Calculated properties

Sr4SbPBr2 [I-4m2], at 4 GPa
functional: GGA-PBEsol
remark: doubtful
mean electronic relative permittivity: 8.022
long-wavelength refractive index (mean over directions): 2.832

monoclinic BeHg4Se5TeZn [Cm, No. 8]
functional: SevenNet-0 (machine-learned potential)
transverse speed of sound in a polycrystal: 1.404 km/s
elastic Debye temperature: 155.3 K

NiRu2 [P-3m1]
functional: GGA-PBEsol
remark: without LO-TO splitting
highest zone-center phonon: 259 cm⁻¹

In5As2Sb3 [R-3m]
functional: r²SCAN
density of states within about 0.2 eV of the Fermi level: 0.555 states/eV per atom
shear modulus (Hill average): 23.18 GPa
Young's modulus (Hill average): 61.65 GPa
elastic constant C11: 92.13 GPa
elastic constant C12: 38.10 GPa
elastic constant C13: 50.71 GPa

YScSi<sub>2</sub> [Amm2, no. 38]
functional: r²SCAN
density: 3.948 g/cm³
mean distance to the nearest neighbour: 2.661 Å
lattice constant a: 3.754 Å
lattice constant b: 4.151 Å
lattice constant c: 10.26 Å
mean distance from the Si site to its 9 nearest neighbours: 2.821 Å

YZrAs [I4/mmm, no. 139]
functional: r²SCAN
lattice constant a: 4.076 Å
lattice constant c: 15.97 Å
density: 6.384 g/cm³
mean distance to the nearest neighbour: 2.930 Å
mean distance from Zr to its 8 nearest neighbours: 2.909 Å

Sc<sub>2</sub>AsPO<sub>6</sub> [R3m, no. 160]
functional: MS1
formation energy: -2.59 eV per atom

ordered In<sub>0.5</sub>Al<sub>0.5</sub>Sb [P-4m2, no. 115], (001) in-plane biaxial strain of +2%
functional: r²SCAN
volume: 32.8 Å³ per atom

AgInTe<sub>2</sub> [I-42d, no. 122]
functional: r²SCAN
calculated band gap: 0.55 eV
measured: band gap 0.95 eV (chalcopyrite)

Pb<sub>2</sub>MgS<sub>3</sub> [P-3m1, no. 164]
functional: r²SCAN
lowest optical phonon at the zone centre (negative if imaginary): 46.02 cm⁻¹
mean lattice thermal conductivity at 300 K: 1.313 W/(m K)
lattice thermal conductivity across the c axis at 300 K: 1.189 W/(m K)
lattice thermal conductivity along the c axis at 300 K: 1.560 W/(m K)
mean lattice thermal conductivity at 300 K with a single isotope of each element: 1.315 W/(m K)

ordered Mg<sub>0.75</sub>Hg<sub>0.25</sub>Se<sub>0.5</sub>Te<sub>0.5</sub> [P3m1, no. 156], at the lattice parameters of Cd<sub>3</sub>HgSe<sub>2</sub>Te<sub>2</sub>
functional: GGA-PBEsol
remark: without LO-TO splitting
highest zone-center phonon: 282 cm⁻¹

NbCuAl [P6<sub>3</sub>/mmc, no. 194]
functional: GGA-PBEsol
resistivity times mean free path, ρλ (in the basal plane): 46.42 10⁻¹⁶ Ω m²
resistivity times mean free path, ρλ (along c): 9.595 10⁻¹⁶ Ω m²
Poisson's ratio (Hill average): 0.253
longitudinal speed of sound in a polycrystal: 6.504 km/s
transverse speed of sound in a polycrystal: 3.741 km/s
elastic Debye temperature: 504.1 K

BaAg<sub>2</sub>Sn<sub>2</sub> [I4/mmm, no. 139]
functional: GGA-PBEsol
density of states within about 0.2 eV of the Fermi level: 0.365 states/eV per atom

NaLiBaSnO4 [I-4]
functional: r²SCAN
mean electronic relative permittivity: 3.367
long-wavelength refractive index (mean over directions): 1.835
birefringence (extraordinary less ordinary index): 0.021

LaIr<sub>2</sub>B<sub>2</sub>N [I4/mmm, no. 139]
functional: r²SCAN
lattice constant a: 3.896 Å
lattice constant c: 10.12 Å
density: 12.09 g/cm³
mean distance to the nearest neighbour: 1.936 Å

K<sub>4</sub>HClBr<sub>2</sub> [P2/m, no. 10]
functional: M06-SX
calculated band gap: 5.02 eV

La<sub>2</sub>ZnIn [Pmm2, no. 25]
functional: optB88-vdW
remark: doubtful: it includes the strain energy of another functional's geometry
formation energy: -0.40 eV per atom

SrPtP [P6<sub>3</sub>/mmc, no. 194]
functional: GGA-PBEsol
remark: doubtful
resistivity times mean free path, ρλ (along c): 117.6 10⁻¹⁶ Ω m²

BaSrSbI [R3m, no. 160]
functional: HISS
bulk modulus: 22 GPa

B2 RuAl
functional: PET-OMAD-S (machine-learned potential)
bulk modulus: 205 GPa
measured: bulk modulus 208 GPa (polycrystal, experimental column of Table 8)

La4Sc2O9 [Cm]
functional: GGA-PBEsol
highest zone-centre vibration of the computed cell: 599.0 cm⁻¹

CaSc<sub>2</sub>Ni<sub>3</sub> [P4/mmm, no. 123]
functional: PET-OMat-S (machine-learned potential)
remark: without LO-TO splitting
highest zone-center phonon: 252 cm⁻¹

ordered CdSn<sub>0.5</sub>Si<sub>0.5</sub>Bi<sub>2</sub> [I-4, no. 82]
functional: r²SCAN
remark: without LO-TO splitting
highest zone-center phonon: 287 cm⁻¹

PtPd2In [P4/mmm]
functional: PET-MAD-S 1.6 (machine-learned potential)
shear modulus (Hill average): 50.68 GPa
Young's modulus (Hill average): 136.1 GPa
elastic constant C11: 186.7 GPa
elastic constant C12: 137.2 GPa
elastic constant C13: 112.9 GPa
elastic constant C33: 200.5 GPa